First-principles data

When trigonal GeSi₃O₈ (space group P3) (uniaxially strained by -0.8% along [0001]) is calculated with DFT-PBEsol, the mean transverse strain is 0.313 %.
When FeCoMn2B4 (space group Pm) is calculated with DFT-r2SCAN, the theoretical band gap is 0.00 eV.
We ran revPBE on orthorhombic HfSiO₄ (space group Cmmm) (uniaxially strained by +1.5% along [001]) and found that its energy relative to the unstrained cell is 2.388 meV/atom and its uniaxial stress, positive in tension is 4.808 GPa.
When ScBiO2Te (space group I4mm) is calculated with DFT-r2SCAN, the theoretical smallest direct gap is 1.827 eV.
We ran SevenNet-0 (machine-learned potential) on cubic IrCu₂Ti (space group F-43m) and found that its elastic constant C11 is 171.4 GPa, its elastic constant C12 is 174.3 GPa and its elastic constant C44 is 43.44 GPa.
When cubic BiScO₃ (space group Pm-3m) is calculated with DFT-PBE, the theoretical smallest direct gap is 0.957 eV.
When orthorhombic Hf₂Ti₂VN₅ (space group Imm2) is calculated with MACE-MPA-0 (machine-learned potential), the volume is 10.4 Å³/atom.
We ran DFT-r2SCAN on Ti3CN2 (space group C2/m) (Immm order) and found that its volume is 9.7 Å³/atom.
We ran DFT-PBE on tetragonal Na₅Cl₄Br (space group I4/mmm) (at the lattice parameters of Ag₅Cl₄Br) and found that its theoretical smallest direct gap is 4.868 eV.
We ran DFT-HSE06 on monoclinic CaBrCl (space group P2/m) ((001) plane strained biaxially by +2.4%) and found that its theoretical smallest direct gap is 6.200 eV.
We ran PBE+D4 on Mg3ZnO4 (space group P3m1) (-3% biaxial strain in the (11-20) plane) and found that its mean electron mass is 0.31 m_e.
We ran MACE-MPA-0 (machine-learned potential) on B2 RuAl and found that its volume is 13.6 Å³/atom. Measurements on it find a volume of 13.39 Å³/atom (diffraction).
When MoSSe (space group P3m1) (-0.75% biaxial strain in the (0001) plane) is calculated with PBE+D3(BJ), the lattice constant a is 3.187 Å, the lattice constant c is 24.87 Å, the density is 6.285 g/cm³, the mean distance to the nearest neighbour is 2.449 Å, the shortest distance from S to its first shell of neighbours is 2.398 Å and the longest distance from S to its first shell of neighbours is 2.408 Å. As measured, MoSSe (P3m1) has a = 3.25 Å (film, 1 layer, 13 K, STM height profile).
We ran rev-vdW-DF2 on SrCuGaP2 (space group I-4m2) (remark: doubtful) and found that its density of states within about 0.2 eV of the Fermi level is 0.051 states/eV per atom.
When Ag2Mg2CS (space group P4mm) is calculated with DFT-PBEsol, the energy of formation is 0.14 eV/atom.
We ran PET-MAD-S 1.6 (machine-learned potential) on orthorhombic YScIn₂N₄ (space group Pmmm) (uniaxially strained by +2% along [001]) and found that its lowest optical phonon at the zone centre (negative if imaginary) is 107.0 cm⁻¹.
We ran DFT-r2SCAN on monoclinic Li₄Mn₃NiO₈ (space group C2/m) and found that its largest spin moment on one atom is 3.720 μB.
When w-BN (space group P6₃mc) ((10-10) plane strained biaxially by -2%) is calculated with PET-OMAD-S (machine-learned potential), the lowest optical phonon at the zone centre (negative if imaginary) is 433.3 cm⁻¹.
When PtS (space group P42/mmc) (+1.5% biaxial strain in the (001) plane, other dimensions held) is calculated with DFT-PBEsol, the lowest optical phonon at the zone centre (negative if imaginary) is 105.8 cm⁻¹.
We ran HSE06@PBE on orthorhombic In₃GaP₃As (space group Pmm2) ((001) plane strained biaxially by +1.2%) and found that its theoretical smallest direct gap is 1.130 eV.
When monoclinic LiFeS₂ (space group C2/m) is calculated with rSCAN, the net moment is 0.00 μB/atom.
When hexagonal BaZrS₃ (space group P6₃/mmc) is calculated with revPBE (remark: doubtful: it includes the strain energy of another functional's geometry), the energy of formation is -1.87 eV/atom.
When Fe4Pd (space group I4/mmm) (on the lattice of Fe4Ni) is calculated with DFT-PBE, the mean distance to the nearest neighbour is 2.456 Å and the mean distance from the Pd site to its 12 nearest neighbours is 2.576 Å.
We ran DFT-PBE on monoclinic NbAsP (space group Cm) (remark: doubtful: the average over energy may be far from the value at the Fermi level itself, and can even change the other way) and found that its density of states within about 0.4 eV of the Fermi level is 0.150 states/eV per atom.
We ran MACE-MPA-0 (machine-learned potential) on MnFePdNi5 (space group Immm) and found that its lowest optical phonon at the zone centre (negative if imaginary) is 111.2 cm⁻¹.
When orthorhombic Ge₃N₂O₃ (space group Cmc2₁) is calculated with HSE06@PBE, the theoretical band gap is 2.84 eV.
We ran DFT-PBE on Ta3V7P6 (space group P-62m) and found that its net moment is 0.00 μB/atom.
When β-Ge₃N₄ ((0001) plane strained biaxially by +3%) is calculated with DFT-r2SCAN, the volume is 12.9 Å³/atom.
When CdHgS2 (space group P3m1) (-1% uniaxial strain along [0001]) is calculated with DFT-PBE (remark: without LO-TO splitting), the top optical phonon is 285 cm-1.
When a freestanding sheet of MgCdCl₄ is calculated with revPBE+D3(BJ), the electron affinity is 3.31 eV.
When MgPb2S2Se (space group P3m1) is calculated with DFT-PBEsol, the mean electron mass is 0.51 m_e.
We ran optB86b-vdW on rhombohedral GeTiCSn (space group R3m) and found that its density of states within about 0.2 eV of the Fermi level is 0.649 states/eV per atom and its mean Fermi velocity is 4.428 10⁵ m/s.